First-principles data

optB88-vdW predicts that AlGaN2 (Pmc21) has a calculated lowest direct bandgap of 2.898 eV.

r2SCAN meta-GGA gives beta-Fe2PO5 (I41/amd) (+0.8% uniaxial strain along [001]) a volume of 11.2 Å³/atom. When unstrained Fe2PO5 (I41/amd) is measured, the volume is 11.08 Å³/atom (293 K, diffraction).

DFT (PBEsol) gives AsB7N6 (I-4m2) a crystal density of 3.912 g/cm³, a mean nearest-neighbor separation of 1.621 Å, a cell parameter a of 2.540 Å, a unit-cell edge length c of 30.87 Å and a mean bond length between the As site and its 4 nearest neighbours of 2.540 Å.

DFT (PBE) gives O10SbTa3 (P4mm) (at 3 GPa) a volume of 18.6 Å³/atom.